[r²SCAN] intermetallic TaTi3V2Cu2 in Pmm2, orthorhombic: V/N = 14.6 Å3/atom
[PET-MAD-S 1.6 (machine-learned potential)] GeC in R3m: V/N = 11.9 Å3/atom
[vdW-DF3-opt2] intermetallic ZrNi5 in Cmmm, orthorhombic: V/N = 12.1 Å3/atom
[r2SCAN+rVV10] Ta5Rh in P4/mmm: V/N = 17.1 Å3/atom
[r²SCAN] ruthenium cobalt nickel silicide RuCo2NiSi8 in P4/mmm, tetragonal, biaxially strained by +3% in the (001) plane: V/N = 13.4 Å3/atom
[SevenNet-l3i5+D3(BJ) (machine-learned potential)] alpha-HgS: V/N = 24.1 Å3/atom [experimental value: volume 23.55 Å³/atom (diffraction)]
[PET-OMat-S (machine-learned potential)] alpha-Sn in Fd-3m, +1.6% uniaxial strain along [001]: V/N = 37.0 Å3/atom [experimental value: unstrained Sn (Fd-3m): volume 34.19 Å³/atom (diffraction)]
[MEAM (force field)] fcc Ir in Fm-3m, +1.6% uniaxial strain along [110]: V/N = 14.3 Å3/atom [experimental value: unstrained Ir (Fm-3m): volume 14.15 Å³/atom (diffraction)]
[r²SCAN] cesium thallium vanadium selenide Cs2TlVSe4 in I-42m, tetragonal, uniaxially strained by -0.75% along [110]: V/N = 36.0 Å3/atom
[HSE06] TiNbRu3Ga in Amm2, +1.5% uniaxial strain along [001]: V/N = 14.5 Å3/atom
[rev-vdW-DF2] ZrS2 in P63mc, +2.4% uniaxial strain along [0001]: V/N = 23.3 Å3/atom
[PET-OMat-S (machine-learned potential)] intermetallic Cu5Ga in Cmmm, orthorhombic, biaxially strained by -1% in the (001) plane: V/N = 12.2 Å3/atom